DFT results

crystal, space group, system, method, remark, result, measured
Ni5Co, "P4/mmm, #123", +1% (001) biaxial strain, DFT (PBEsol), -, electronic DOS in a window of about ±0.2 eV centered on the Fermi energy 1.400 states/eV per atom; spin polarization near the Fermi level -76.20 %; max. atomic spin moment m_s 1.718 μ_B; strain energy E_s 2.053 meV per atom; average in-plane stress (σ_xx + σ_yy)/2 (tensile > 0) 2.959 GPa, -
HfNi4Si3, "Cmm2, #35", -, r2SCAN meta-GGA, -, electronic DOS in a window of about ±0.2 eV centered on the Fermi energy 0.476 states/eV per atom, -
Au5Nb, "Cmmm, #65", +1% (001) biaxial strain, r2SCAN+SOC, -, electronic DOS in a window of about ±0.2 eV centered on the Fermi energy 0.771 states/eV per atom; strain energy E_s 0.779 meV per atom; average in-plane stress (σ_xx + σ_yy)/2 (tensile > 0) 0.808 GPa, -
AlRhU, "P-62m, #189", -, r2SCAN meta-GGA, -, electronic DOS in a window of about ±0.2 eV centered on the Fermi energy 0.971 states/eV per atom; spin polarization near the Fermi level 45.07 %; max. atomic spin moment m_s 2.009 μ_B, "ordered moment = 0.94 μB (ZrNiAl type, for U, polarized neutron diffraction)"
WAs, "Pnma, #62", -, r2SCAN meta-GGA, -, electronic DOS in a window of about ±0.2 eV centered on the Fermi energy 0.416 states/eV per atom; G_H 87.33 GPa; VRH-averaged elastic modulus E 227.6 GPa; ν_VRH 0.303; isotropic aggregate V_P 4.843 km/s; shear sound speed (polycrystalline) 2.576 km/s, -
Fe2NpSi2, "I4/mmm, #139", +1.5% (001) biaxial strain, SCAN+rVV10, -, electronic DOS in a window of about ±0.2 eV centered on the Fermi energy 0.652 states/eV per atom; spin polarization near the Fermi level 39.67 %; max. atomic spin moment m_s 3.110 μ_B, -
ZrTe2, "P63mc, #186", -, HSE06+D3(BJ), -, electronic DOS in a window of about ±0.2 eV centered on the Fermi energy 0.166 states/eV per atom, -
B2 PdTi, -, at 5 GPa, DFT (PBEsol), -, electronic DOS in a window of about ±0.2 eV centered on the Fermi energy 1.500 states/eV per atom; average v_F 3.689 10⁵ m/s, -
SiSe2, "Fd-3m, #227", -, TASK, -, electronic DOS in a window of about ±0.2 eV centered on the Fermi energy 0.671 states/eV per atom, -
Co4N, "Pm-3m, #221", "+2% strain along [001], no Poisson relaxation", AM05+SOC, -, electronic DOS in a window of about ±0.2 eV centered on the Fermi energy 1.373 states/eV per atom; max. atomic spin moment m_s 1.904 μ_B; maximum absolute local orbital moment 0.150 μ_B, "Co4N (Pm-3m): ordered moment = 1.43 μB (film, for Co, 300 K, XMCD)"
Sr2LuRuO6, P4/mmm, -, r2SCAN meta-GGA, not the ground state, electronic DOS in a window of about ±0.2 eV centered on the Fermi energy 0.193 states/eV per atom; max. atomic spin moment m_s 1.936 μ_B, "Sr2LuRuO6 (P21/c): ordered moment = 2.1 μB (powder, for Ru, neutron diffraction)"
Sc3As2Se, "P-3m1, #164", +1.5% axial strain in the [11-20] direction, SCAN, -, electronic DOS in a window of about ±0.2 eV centered on the Fermi energy 0.279 states/eV per atom; strain energy E_s 1.503 meV per atom; σ_uniaxial (tensile > 0) 2.030 GPa, -
MoV2Te6, "C2/m, #12", +1.5% axial strain in the [100] direction, r2SCAN meta-GGA, -, electronic DOS in a window of about ±0.2 eV centered on the Fermi energy 0.347 states/eV per atom, -
YbPdAs, P-62m, at 4 GPa, HSE06 hybrid DFT, "doubtful: the pseudopotential, basis or grid may have caused an error", electronic DOS in a window of about ±0.2 eV centered on the Fermi energy 0.343 states/eV per atom, -
IrHf5, "C2/m, #12", constrained to the Ta5Ir lattice, rev-vdW-DF2, -, electronic DOS in a window of about ±0.2 eV centered on the Fermi energy 1.149 states/eV per atom, -
NbS2, "R-3m, #166", -3% axial strain in the [11-20] direction, rVV10, -, electronic DOS in a window of about ±0.2 eV centered on the Fermi energy 0.605 states/eV per atom; average v_F 4.327 10⁵ m/s; strain energy E_s 7.583 meV per atom; σ_uniaxial (tensile > 0) -4.203 GPa, -
AlNaSi, "P4/nmm, #129", -, r2SCAN meta-GGA, -, electronic DOS in a window of about ±0.2 eV centered on the Fermi energy 0.105 states/eV per atom, -
SnCuNa2Cl6, "R3, #146", at 2 GPa, r2SCAN meta-GGA, -, electronic DOS in a window of about ±0.2 eV centered on the Fermi energy 0.205 states/eV per atom, -
Sc4SbTe4, "I4/m, #87", -, r2SCAN meta-GGA, -, electronic DOS in a window of about ±0.2 eV centered on the Fermi energy 0.361 states/eV per atom, -
Al3CoPtRu, "P4mm, #99", +3% (001) biaxial strain, DFT (PBEsol), -, electronic DOS in a window of about ±0.2 eV centered on the Fermi energy 0.342 states/eV per atom; spin polarization near the Fermi level 1.09 %; max. atomic spin moment m_s 0.381 μ_B; strain energy E_s 24.18 meV per atom; average in-plane stress (σ_xx + σ_yy)/2 (tensile > 0) 9.892 GPa, -
ScHf3P2, "P-4m2, #115", constrained to the Hf3ScAs2 lattice, rSCAN, -, electronic DOS in a window of about ±0.2 eV centered on the Fermi energy 0.674 states/eV per atom, -
PdIrLaSb2, "P4/nmm, #129", -, r2SCAN meta-GGA, -, electronic DOS in a window of about ±0.2 eV centered on the Fermi energy 0.385 states/eV per atom, -
Ir2MnV, "P4/mmm, #123", -, WC, -, electronic DOS in a window of about ±0.2 eV centered on the Fermi energy 0.795 states/eV per atom; average v_F 4.298 10⁵ m/s; spin polarization near the Fermi level -33.42 %; max. atomic spin moment m_s 1.996 μ_B, -
L21 AlCo2Mn, -, -, DFT-LDA, -, "electronic DOS in a window of about ±0.2 eV centered on the Fermi energy 0.531 states/eV per atom; average v_F 1.486 10⁵ m/s; spin polarization near the Fermi level 88.57 %; max. atomic spin moment m_s 2.467 μ_B; E_MCA (positive: easy axis, negative: easy plane) 0.000 meV per atom; magnetocrystalline anisotropy constant K (K > 0 for an easy axis) 0.000 MJ/m³", -
Au6MnHf, "C2/m, #12", +3.6% axial strain in the [010] direction, HISS, -, electronic DOS in a window of about ±0.2 eV centered on the Fermi energy 0.266 states/eV per atom; spin polarization near the Fermi level 3.06 %; max. atomic spin moment m_s 4.674 μ_B; strain energy E_s 5.134 meV per atom; σ_uniaxial (tensile > 0) 2.662 GPa, -
Mo3NbHf2, "R-3m, #166", +2% (0001) biaxial strain, MN12-SX, -, electronic DOS in a window of about ±0.2 eV centered on the Fermi energy 0.424 states/eV per atom, -
CuV3, "Pm-3m, #221", -, DFT-LDA, -, electronic DOS in a window of about ±0.2 eV centered on the Fermi energy 1.617 states/eV per atom; average v_F 2.403 10⁵ m/s, -
Ba3S, "Cmme, #67", -, HSEsol+SOC, -, electronic DOS in a window of about ±0.2 eV centered on the Fermi energy 0.493 states/eV per atom, -
LaCu3Sb2, P-3m1, -, LAK, -, electronic DOS in a window of about ±0.2 eV centered on the Fermi energy 0.097 states/eV per atom, -
V3Ta3Ti2, "Immm, #71", -, N12, -, electronic DOS in a window of about ±0.2 eV centered on the Fermi energy 1.647 states/eV per atom, -
AuNi2ZrHf, "Cmmm, #65", +1% (001) biaxial strain, revTPSS, doubtful, electronic DOS in a window of about ±0.2 eV centered on the Fermi energy 0.597 states/eV per atom, -
NiAgIn2, P21/m, on the lattice of NiAgSn2, DFT (PBEsol), -, electronic DOS in a window of about ±0.2 eV centered on the Fermi energy 0.529 states/eV per atom, -